Crystal, Space group, System, expt., Theory, Calculated electronic band gap [eV]
ordered W0.5Mo0.5Pt2, P4/mmm, under uniaxial strain of +1.6% in the [001] direction, -, HSE, 0.00
ordered HgPbTe0.5Se1.5, Fmm2, -, -, HISS+SOC, 0.69
RuB2 (ruthenium boride), Pmmn, +0.5% (100) biaxial strain, "unstrained RuB2 (Pmmn): band gap 0 eV (a metal, no gap)", vdW-DF3-opt1, 0.00
Pd5Ag intermetallic, P4/mmm, -, -, PBEsol+DMFT, 0.00
Ca6Se5, C2/m, -, -, SCAN0, 1.77
GaAlS2Se, Cm, "uniaxial strain ∥ [010]: +2.4%, transverse dimensions constant", -, DD-PBE0, 3.04
Ga6NPSb4, Pmm2, -, -, SOGGA, 0.00
In2AlGaS6, P1, on the lattice of In2AlGaSe6, -, DD-PBE0, 3.04
CaMg2AsP, P3m1, (1+1) SL, -, M11, 6.22
BeZn3O4 (beryllium zinc oxide), I-42m, -, -, TASK, 2.97
CaGa2Se4 (calcium gallium selenide), Cccm, -, -, GGA-PBEsol, 1.62
Pt, R-3m, -, "Pt (phase not stated): band gap 0 eV (a metal, no gap)", LDA (VWN), 0.00
KYSTe, R3m, -, -, r²SCAN, 1.65
ScCu2AlO4 (scandium copper aluminum oxide), P-3m1, -, -, r²SCAN, 2.20
ordered GeS0.25Se0.25Te0.5, R-3m, under 1.5 GPa, -, B3PW91, 0.70
LaCuP (lanthanum copper phosphide), I41md, at the lattice parameters of LaRhP, -, HSE, 0.00